Simulation summary

Formula, Space group, experimental value, Method, Volume [Å³/atom]
ZnAs2, P21/c, volume 23.29 Å³/atom (diffraction), HSE, 23.6